* Sc6NiTe2 (space group P-62m, hexagonal): DFT-r2SCAN total magnetic moment per atom 0.08 μB/atom
* Sc2CrTeO8 (space group Cmmm): DFT-r2SCAN total magnetic moment per atom 0.00 μB/atom
* MnRh2S4 (space group Fd-3m, cubic): DFT-r2SCAN total magnetic moment per atom 0.00 μB/atom
* SrFe2O4 (space group P2_1/c, monoclinic): r2SCAN+U total magnetic moment per atom 0.00 μB/atom
* cubic perovskite RbMnF3: r2SCAN+U total magnetic moment per atom 0.00 μB/atom
* LaNiIrO6 (space group P312, trigonal): r2SCAN+U total magnetic moment per atom 0.00 μB/atom
* MgNiO2 (space group R-3m, rhombohedral): r2SCAN+U total magnetic moment per atom 0.00 μB/atom
* Ca2AgO3 (space group C2/m, monoclinic): DFT-r2SCAN total magnetic moment per atom 0.00 μB/atom
* Ag6VF12 (space group R-3, rhombohedral): DFT-r2SCAN total magnetic moment per atom 0.00 μB/atom
* U(P2S6)2 (space group I4_1/a, tetragonal): r2SCAN+rVV10 total magnetic moment per atom 0.12 μB/atom
* BaLaFe2O6 (space group P4/mmm, tetragonal): DFT-r2SCAN total magnetic moment per atom 0.00 μB/atom
* Sr2CoSi2O7 (space group P-42_1m, tetragonal): r2SCAN+U total magnetic moment per atom 0.00 μB/atom; vs experimental value: saturation moment per atom = 0.2917 μB (single crystal, in a saturating field, 2 K, high-field magnetization up to 32 T)
* Ca2CoWO6 (space group P21/c): r2SCAN+U total magnetic moment per atom 0.00 μB/atom
* BaRhTeO6 (space group P312, trigonal): DFT-r2SCAN total magnetic moment per atom 0.00 μB/atom
* CuAlCr4Te8 (space group F-43m, cubic): r2SCAN+rVV10 total magnetic moment per atom 0.00 μB/atom
* Ca2Cu3O5 (space group Immm, orthorhombic): DFT-r2SCAN total magnetic moment per atom 0.00 μB/atom
* AlCrV2O6 (space group R3, rhombohedral): r2SCAN+U total magnetic moment per atom 0.10 μB/atom
* GaMoF6 (space group R-3): r2SCAN+U total magnetic moment per atom 0.38 μB/atom
* LiVO2 (space group C2/m, monoclinic): r2SCAN+U total magnetic moment per atom 0.00 μB/atom
* BaCuO2 (space group Cmcm, orthorhombic): DFT-r2SCAN total magnetic moment per atom 0.00 μB/atom
* U2AsN2 (space group P-3m1, trigonal): DFT-r2SCAN total magnetic moment per atom 0.60 μB/atom
* Ba2CoUO6 (space group Fm-3m, cubic): r2SCAN+U total magnetic moment per atom 0.00 μB/atom
* Co4MnSe8 (space group F-43m, cubic): DFT-r2SCAN total magnetic moment per atom 0.23 μB/atom
* NaFe3(SO4)2(OH)6 (space group C2): r2SCAN+U total magnetic moment per atom 0.00 μB/atom